Experimentally, AlSb (F-43m) has a volume of 28.86 Å³/atom (diffraction). AM05 predicts that B3 AlSb has an atomic volume of 30 A^3/atom.
GGA-PBE gives Ge$_{3}$Sn in R3m a unit cell dimension a of 4.238 Å, a c lattice constant of 20.80 Å, a D$_{calc}$ of 5.184 g/cm^3 and an average distance from each atom to its closest neighbor of 2.548 Å.
LDA gives MnCoPt3Ni3 in P-4m2 (-0.75% biaxial strain in the (001) plane) a unit cell dimension a of 3.593 Å, a c lattice constant of 7.427 Å, a D$_{calc}$ of 15.15 g/cm^3, an average distance from each atom to its closest neighbor of 2.535 Å, a d$_{min}$(Co–first shell) of 2.541 Å and a longest center-to-vertex distance in the Co coordination polyhedron of 2.641 Å.
GGA-PBEsol gives In3GaNAs3 in Pmm2 a lowest optical-branch frequency at the BZ center (negative for an imaginary mode) of 27.61 cm-1.
MACE-MPA-0 (machine-learned potential) predicts that InScO$_{2}$Se in P2/m (remark: without LO-TO splitting) has a highest phonon wavenumber at q = 0 (without LO–TO splitting) of 583 cm-1.
Tersoff (force field) gives SiGe in Cm (+3% uniaxial strain along [100]) an atomic volume of 22 A^3/atom.
As measured, unstrained FeNi (tetrataenite, P4/mmm) has a density of 8.28 g/cm³. GGA-PBE gives FeNi in R$\bar{3}$m (-0.8% isotropic strain within the (0001) plane) a unit cell dimension a of 2.496 Å, a c lattice constant of 12.45 Å, a D$_{calc}$ of 8.500 g/cm^3, an average distance from each atom to its closest neighbor of 2.496 Å, a d$_{min}$(Fe–first shell) of 2.496 Å and a longest center-to-vertex distance in the Fe coordination polyhedron of 2.526 Å.
GGA-PBEsol gives Ge$_{2}$Bi$_{2}$Te$_{5}$ in Cm (-2.4% isotropic strain within the (001) plane) an atomic volume of 30 A^3/atom.
PBEsol+SOC predicts that a sheet of NbTe2 has a density of electronic states g(E) within roughly 0.2 eV on either side of the Fermi level of 1.043 states/eV per atom.
LDA gives MnTiS2Br2 in Pmm2 a density of electronic states g(E) within roughly 0.2 eV on either side of the Fermi level of 0.605 states/eV per atom, a spin polarization near E$_{F}$ of 5.49 % and a maximum site-projected spin moment of 3.804 μB.
GGA-PBEsol gives BiCuS$_{2}$ in Amm2 a density of electronic states g(E) within roughly 0.2 eV on either side of the Fermi level of 0.268 states/eV per atom and an avg. Fermi velocity v$_{F}$ of 4.424 10⁵ m/s.
LDA gives CoMgGeO$_{4}$ in Imma (-0.5% isotropic strain within the (010) plane) a maximum site-projected spin moment of 2.478 μB.
GGA-PBE predicts that Al$_{3}$Co$_{3}$Ti$_{2}$ in P$\bar{4}$m2 ((001)-plane biaxial strain: +1.5%, cell clamped out of plane) has an average distance from each atom to its closest neighbor of 2.649 Å, a d$_{min}$(Ti–first shell) of 2.646 Å and a longest center-to-vertex distance in the Ti coordination polyhedron of 2.771 Å.
GGA-PBEsol gives TaTiSi$_{2}$ in P4/mmm a Debye temperature from elastic constants of 345.2 K.
PBE+U gives Os$_{4}$Cr$_{2}$La$_{4}$O$_{19}$ in I222 a unit cell dimension a of 9.006 Å, a unit-cell edge length b of 9.010 Å and a c lattice constant of 9.211 Å.
PET-OMat-S (machine-learned potential) predicts that In$_{7}$ScN$_{8}$ in C2/m has a formation enthalpy of 0.0 eV/atom.